With PET-MAD-S 1.6 (machine-learned potential), we obtain for Sn2TeSe (P4/mmm) a bulk elastic modulus of 43 GPa.
With PET-MAD-S 1.6 (machine-learned potential), we obtain for TaNb (Cmmm) a heat of formation of 0.00 eV atom⁻¹.
With DFT (PBE), we obtain for Bi substituting for Fe in a sheet of FeS (25% Bi) (remark: doubtful) a mean density of states in a window of roughly ±0.4 eV centred on E_F of 0.563 states/eV per atom, a spin polarization near E_F of -9.35 %, a total spin moment m_s of the cell of 2.773 Bohr magnetons and a largest local spin magnetic moment μ_spin of 2.412 Bohr magnetons.
Calculations on a 2D sheet of monoclinic BiSbTe₃ (Cm, monoclinic) (1L nanosheet) with PBE+D3(BJ) yield a heat of formation of -0.09 eV atom⁻¹.
Calculations on triclinic W₂MoTeO₁₂ (P1, triclinic) with DFT (PBE) yield a heat of formation of -1.73 eV atom⁻¹.
Calculations on orthorhombic PtSn₄ (Ccce, orthorhombic) with DFT (LDA) yield an atomic volume of 22.9 A^3/atom. Experiment gives PtSn4 (Ccce) a volume of 23.39 Å³/atom (diffraction).
With DFT (PBEsol), we obtain for W at the vanadium position in tetragonal VFeN₂ (P4̄m2, tetragonal) (1 out of 8) a mean density of states in a window of roughly ±0.4 eV centred on E_F of 0.817 states/eV per atom, a spin polarization near E_F of -2.07 % and a largest local spin magnetic moment μ_spin of 0.250 Bohr magnetons.
With DFT (PBE), we obtain for a neutral missing Zr atom in tetragonal ZrO₂ (P4₂/nmc, tetragonal) (periodic cell with 24 atoms) a total spin moment m_s of the cell of 4 Bohr magnetons and a largest local spin magnetic moment μ_spin of 0.659 Bohr magnetons.